First-principles data

| compound | space group | case | method | calculated band-gap energy [eV] | measured |
|---|---|---|---|---|---|
| LuGaAl2O6 | R3 | +2.4% biaxial strain in the (10-10) plane, other dimensions held | DFT-PBEsol | 3.1 | - |
| Se3SnTeZr | - | nanosheet, at the lattice parameters of ZrTiSe3Te | DFT-PBEsol | 0.0 | - |
| LaZrTaO6 | P312 | - | DFT-PBEsol | 4.1 | - |
| CN2Zr3 | C2/m | C2/m configuration, 56% heteroatomic pairs | DFT (r2SCAN) | 0.0 | - |
| tetragonal lead titanium oxide | P4mm | -0.75% [110] uniaxial strain | GW (G0W0 from PBE) | 3.8 | - |
| FIn2Sb | - | nanosheet | hybrid DFT (HSE06) | 1.4 | - |
| beta-YDS | C2/m | under biaxial strain of +3% in the (001) plane | HSE06@PBE | 6.3 | - |
| Ge2ScGaSe5 | P3m1 | - | rev-vdW-DF2 | 0.0 | - |
| GeSi2N4 | Pm | - | HSE06@PBE | 5.2 | - |
| AlClInP | R3m | - | PBE+D3(BJ) | 0.5 | - |
| t-selenium | - | - | GW (G0W0 from LDA) | 1.6 | band gap 1.8 eV (0 K) |
| C2SiTi | P3m1 | P3m1 configuration, 12% heteroatomic pairs | hybrid DFT (HSE06) | 1.3 | - |
| BaHf2O6Sr | P4/mmm | - | HSE06@PBE | 5.4 | - |
| GeN4Sn2 | Pm | - | HSE06@PBE | 1.7 | - |
| NbO6Pb2Sc | Amm2 | - | DFT-PBE | 2.9 | NbO6Pb2Sc (alloy, Pm-3m): band gap 3.2 eV (optical absorption edge) |
| anatase-type zirconium oxide | - | - | DFT (r2SCAN) | 4.5 | ZrO2 (phase not stated): band gap 5.8 eV (indirect) |